Simulation summary

Formula; Space group; Case; expt.; Functional; Remark; Theoretical min. direct gap [eV]
Zn3SSeTe; P3m1; -; -; revPBE; -; 0.456
brookite titania; -; -; band gap 3.2 eV (brookite); DFT-PBE; -; 2.337
BiScO3 (bismuth scandate); Pm-3m; -; -; DFT-r2SCAN; -; 1.382
Al3As2Sb; P3m1; +1% equibiaxial strain in (0001), other strain components zero; -; WC; -; 0.286
KBr (potassium bromide); -; 2D form; -; WC; -; 4.520
CdZn2O3; Cm; +2.4% biaxial strain parallel to (001); -; DFT-PBEsol; doubtful: the gap is so narrow that the bands may be crossed or inverted; 0.067
BaCu2S2; I4/mmm; -; BaCu2S2 (α, Pnma): band gap 2.3 eV; PBE0; -; 2.145
KLiTa2O6; R32; -; -; HSE06@PBE; -; 4.394
InAl5Sb6; C222; uniaxially strained by +3.6% along [100], zero transverse strain; -; DFT-PBEsol; -; 0.817
WSeTe; P-3m1; +1% biaxial strain parallel to (0001); -; r2SCAN+D3(BJ); -; 1.272
Al2CS; R3m; uniaxial [1-100] strain of -0.5%; -; PBE+D4; -; 1.804
InAl2N3; P3m1; -1.5% biaxial strain in the (0001) plane; -; GW (G0W0@PBE); -; 2.019
BN; -; sheet; -; revPBE+D3(BJ); -; 4.687
MgZn3O4; Amm2; uniaxial [010] strain of -0.8%; Mg0.25Zn0.75O (alloy, wurtzite, P63mc): band gap 3.8 eV (film, 300 K, optical absorption); HSE06@PBE; -; 2.978
HfS2 (hafnium disulphide); -; 2D form, biaxial in-plane strain ε = +2.25%; -; DFT-HSE06; -; 3.037
Cd3Se2Te; Cmc2_1; uniaxial [100] strain of -3.6%; -; DFT-r2SCAN; -; 0.997
Cs2Ge2Cl3Br3; P-4m2; at the lattice parameters of Cs2Sn2Cl3Br3; -; DFT-HSE06; -; 2.127
orthorhombic WSnO4; -; -; WSnO4 (β, P213): band gap 2.7 eV (approximate); HSE06@PBE; -; 1.931
KLa2TaO6; P2_1/c; -; -; optB88-vdW; -; 4.150
Cd2MgS2Se; Imm2; -; -; DFT-PBE; -; 1.493
rock-salt tin(II) telluride; Fm-3m; -; band gap 0.3 eV (0 K); DFT-HSE06; -; 0.195
3R-MoSSe; R3m; -1% uniaxial strain along [11-20]; -; HSE06@PBE; -; 2.212
InSb (indium(III) antimonide); -; -; band gap 0.18 eV (cubic, 300 K); DFT-r2SCAN; doubtful: the gap is so narrow that the bands may be crossed or inverted; 0.019
Li2PtO2; Immm; -; -; rev-vdW-DF2; -; 1.895